formula  symmetry  system  functional  remark  result  experiment
CdTe  -  (1 1 0) slab, 11.6 Å thick  HSE  -  CBM depth below vacuum 3.57 eV  CdTe (F-43m): electron affinity 4.28 eV (p-type)
willemite-II N4Si3  -  O incorporated on the N sublattice, dopant: O, 6.25%  GGA-PBE  doubtful  total spin moment per cell 0.280 μ_B; largest atomic spin magnetic moment 0.028 μ_B  -
AlO6ScY2  R3, no. 146  -  DFT-LDA  -  average volume per atom 11.7 Å^3/atom  -
CdHgSSe  P3m1, no. 156  -  PET-MAD-S 1.6 (machine-learned potential)  -  C44 12.22 GPa; VRH Poisson's ratio 0.372; longitudinal wave velocity of the polycrystalline aggregate 3.347 km s⁻¹; S-wave velocity of the polycrystalline material 1.512 km s⁻¹; Debye temperature from elastic constants 168.2 K  -
Au  -  (1 1 1) slab, 9.4 Å thick  GGA-PBEsol  -  surface energy σ 1.01 J/m2  Au (Fm-3m): mean surface energy 1.35 J/m²
Sb2Te3  R-3m  -  DFT-LDA  -  average volume per atom 30.7 Å^3/atom  volume 31.97 Å³/atom (302 K, diffraction)
EuSn3  P4/mmm, no. 123  -  GGA-PBEsol  -  a-axis length 4.684 angstrom; c-axis length 4.675 angstrom  -
BGaP2  R3m, no. 160  (11-20) slab, 7.0 Å thick  r²SCAN  -  CBM depth below vacuum 4.59 eV  -